Crystal & Symmetry & Theory & Remark & Cell parameter a [Å] & b-axis length [Å] & experiment \\
\hline
CH2N4 & P1 & rVV10 & doubtful & 3.587 & 4.650 & a = 3.725, b = 4.773, c = 4.936 Å (293 K, X-ray diffraction, on the paper's own axes) \\